At the HSE level, RhTeCl (C2/m) shows a calculated bandgap energy of 1.66 eV. When it is measured, the band gap is 0.7 eV (295 K, transmission EELS excitation onset).
According to r²SCAN, SrHg3Bi (Cm) has a calculated bandgap energy of 0.00 eV.
At the HSE level, Cs2KAs (P63/mmc) shows a calculated bandgap energy of 0.67 eV.
At the HSE level, TmOI (thulium oxyiodide) (P4/nmm) (remark: 4f levels left out) shows a calculated bandgap energy of 4.30 eV.
At the r²SCAN level, yttrium cobalt iridium boride (YCoIrB2) (I-4m2) shows a calculated bandgap energy of 0.00 eV.
According to r2SCAN+rVV10, WTeO5 (P2_1) (ISPIN = 1) has a calculated bandgap energy of 2.61 eV.
At the HSE level, NaPdPS4 (I4/mcm) shows a calculated bandgap energy of 2.25 eV.
According to HSE, AlPS4 (I-4) has a calculated bandgap energy of 3.38 eV.
At the r²SCAN level, lithium copper nitride (Li2CuN) (P6/mmm) shows a calculated bandgap energy of 0.00 eV.
According to r2SCAN+rVV10, In3AlTeSe5 (Pm) has a calculated bandgap energy of 0.35 eV.
At the HSE level, Cd4Al6O12Te (I-43m) shows a calculated bandgap energy of 3.87 eV.
At the HSE level, Rb2Bi2Cl5F3 (Amm2) shows a calculated bandgap energy of 4.78 eV.
According to HSE, LiSbS2 (Cc) has a calculated bandgap energy of 0.99 eV.
At the r²SCAN level, beryllium thorium telluride (Be2ThTe4) (Cccm) shows a calculated bandgap energy of 0.98 eV.
At the r2SCAN+U level, LiFeO2 (Fd-3m) shows a calculated bandgap energy of 1.50 eV.
According to HSE, K2TeI2Cl4 (C2/m) has a calculated bandgap energy of 2.76 eV.
According to an optimally tuned hybrid with spin-orbit coupling, AgBiSeS (Cmc21) has a calculated bandgap energy of 1.35 eV.
At the r²SCAN level, titanium cobalt silicide (Ti2Co3Si) (R-3m) shows a calculated bandgap energy of 0.00 eV.
At the r2SCAN+rVV10 level, strontium bismuth iodide (SrBiI) (P4/nmm) shows a calculated bandgap energy of 0.00 eV.
At the HSE level, tetragonal silver iodide (P4/nmm) shows a calculated bandgap energy of 2.43 eV. Experiment gives AgI (P63mc) a band gap of 2.8 eV.
According to DD-RSH-CAM with spin-orbit coupling, LiZnN (F-43m) has a calculated bandgap energy of 2.14 eV. As measured, it has a band gap of 1.98 eV (photoacoustic spectroscopy).
At the HSE level, GaPH2I2 (C222_1) shows a calculated bandgap energy of 3.66 eV.
At the GGA-PBE level, titanium niobium carbide (TiNb2C) (I4/mmm) shows a calculated bandgap energy of 0.00 eV.
At the HSE level, GaBrCl2 (C2/m) shows a calculated bandgap energy of 5.09 eV.